CuFeC2O6 [P-1]
functional: DFT (r2SCAN)
remark: the magnetic order is undecided
largest atomic moment: 3.70 μB
magnetisation: 0.00 T
size of the spin polarisation at Fermi level: 0.0 %

BaCsI3 [Cmcm]
functional: hybrid DFT (HSE06)
computed band gap: 4.6 eV

Cs3Zn4Sb5O18 [C2]
functional: r2SCAN+rVV10
bulk modulus: 57 GPa

BeTe [F-43m]
functional: r2SCAN+rVV10
formation energy: -0.5 eV per atom

Tc2CoCaO6 [R3]
functional: r2SCAN+U
computed least direct gap: 1.57 eV

OsLuGe [P-62m]
functional: DFT (r2SCAN)
net magnetic moment: 0.0 μB per atom

SrTlF3 [R3c]
functional: r2SCAN+rVV10
shear modulus: 11 GPa
Young's modulus: 31 GPa

FeTlO2 [R32]
functional: DFT (r2SCAN)
computed least direct gap: 2.52 eV

SnTe [Pm-3m]
functional: the RPA on formation and cohesion (on PBEsol's orbitals)
remark: from white Sn
formation energy by the RPA: -0.08 eV per atom
experiment: SnTe (Fm-3m): formation enthalpy -60.7 kJ/mol (298 K)

SrNa2P4O12 [C2]
functional: hybrid DFT (HSE06)
formation energy: -2.5 eV per atom

BaBe2As2 [P-3m1]
functional: hybrid DFT (HSE06)
computed band gap: 0.6 eV

LiYW2O8 [P2/c]
functional: DFT (r2SCAN)
net magnetic moment: 0.0 μB per atom

V5B2Sb [I4/mcm]
functional: DFT (r2SCAN)
net magnetic moment: 0.0 μB per atom

Cs3PS3 [R3m]
functional: hybrid DFT (HSE06)
computed band gap: 3.4 eV

NiTm2BaO5 [Immm]
functional: r2SCAN+U
density: 8.58 g/cm³
energy above competing phases: 17 meV/atom

Os2RuCa2B5 [C2]
functional: DFT (r2SCAN)
volume: 14 Å³ per atom

CsMo2F7 [P4/mmm]
functional: r2SCAN+U
formation energy: -2.9 eV per atom

CaB2O4 [I-4]
functional: DFT (PBE)
computed band gap: 6.8 eV

Y2Mn6O9 [C2/m]
functional: DFT (r2SCAN)
volume: 13 Å³ per atom

GaFeS3 [Cm]
functional: r2SCAN+rVV10
density: 3.47 g/cm³
energy above competing phases: 72 meV/atom
cohesive energy: 4.05 eV/atom

BiAgCs2F6 [Fm-3m]
functional: DFT (r2SCAN)
electronic permittivity by r2SCAN: 2.80

Li2MnSn3O8 [P21/c]
functional: a learned potential, on a structure that the potential relaxed and DFT didn't
volume by a learned potential, on a structure that it relaxed and DFT didn't: 12.13 Å³ per atom
formation energy by a learned potential, on a structure that it relaxed and DFT didn't: -2.014 eV per atom
energy above rivals by a learned potential, on a structure that it relaxed and DFT didn't: 76 meV per atom

orthorhombic BaCl2 [Pnma]
functional: r2SCAN+rVV10
net magnetic moment: 0.0 μB per atom

Fe7K2O10 [P1]
functional: r2SCAN+U
net magnetic moment: 0.2 μB per atom

Ge2Te [P-3m1]
functional: r2SCAN+D4
net magnetic moment: 0.0 μB per atom

VRbCl3 [P6_3/mmc]
functional: r2SCAN+U
density: 3.08 g/cm³
energy above competing phases: -36 meV/atom

Ti3RbO5N [Immm]
functional: r2SCAN+rVV10
formation energy: -2.9 eV per atom

CuTaSi [Pnma], non-spin-polarized
functional: DFT (r2SCAN)
density: 10.96 g/cm³
cohesive energy: 5.93 eV/atom
states at Fermi level: 0.092 per eV per atom

LuCs2O2F [Cmcm]
functional: HSEsol
net magnetic moment: 0.0 μB per atom

MnNbP [Pnma], non-spin-polarized
functional: DFT (PBE)
volume: 13 Å³ per atom

Zn6Ru [Fm-3m]
functional: DFT (r2SCAN)
bulk modulus: 121 GPa

BaMnF4 [Cmc21]
functional: r2SCAN+rVV10
volume: 15 Å³ per atom
experiment: volume 15.93 Å³/atom (245 K, diffraction)